DFT results

Crystal; Symmetry; Case; Method; Remark; Result; experiment
AlGa2PAs2; P3m1, #156; -; MACE-MPA-0 (machine-learned potential); -; bulk elastic modulus 77 GPa; -
NbTaTi2B8; Pmmm, #47; -; PET-OMat-S (machine-learned potential); -; bulk elastic modulus 267 GPa; -
double perovskite WNiBa2O6; -; -; r2SCAN; doubtful: it includes the strain energy of another functional's geometry; formation energy per atom -2.63 eV per atom; -
half-Heusler MgCuBi; F-43m; +2.25% biaxial strain in the (110) plane; revPBE; -; calculated electronic band gap 0.00 eV; -
Ge2Sb2Se2Te3; Cm, #8; -; SevenNet-l3i5 (machine-learned potential); -; formation energy per atom -0.13 eV per atom; -
GaInO3; Cm, #8; (001) biaxial strain, ε = +1.2%; PBEsol; -; volume per atom 12.3 Å³/atom; unstrained GaInO3 (P63/mmc): volume = 11.42 Å³/atom (diffraction)
InP; -; +3.6% shear, axes [110] and [001]; HSE06@PBE; -; calculated minimum direct band gap 0.938 eV; unstrained InP (F-43m): band gap = 1.41 eV
MgZnO2; Pmc21; -1% uniaxial strain along [100]; PBEsol; without LO-TO splitting; top zone-centre optical mode 546 cm-1; -
AlInPAs; R3m, #160; -; PET-OMAD-S (machine-learned potential); -; volume per atom 24.1 Å³/atom; -
NbVC2; P-6m2, #187; (0001) biaxial strain, ε = -4.5%; MACE-MPA-0 (machine-learned potential); -; "strain energy E_s 71.46 meV atom⁻¹; avg. in-plane stress (+ = tension) -26.08 GPa"; -
PtGe3Se3Te; P4/mmm, #123; uniaxial strain ε = -2% along [110]; PBEsol; -; volume per atom 20.8 Å³/atom; -
YLaO3; P3m1, #156; -; PBEsol; -; "lowest q = 0 optical phonon frequency ν_opt (minus sign if imaginary) 119.6 cm-1; ε_∞ (isotropic average) 4.713; orientationally averaged refractive index in the long-wavelength limit 2.171; optical anisotropy Δn (n_e − n_o) -0.039"; -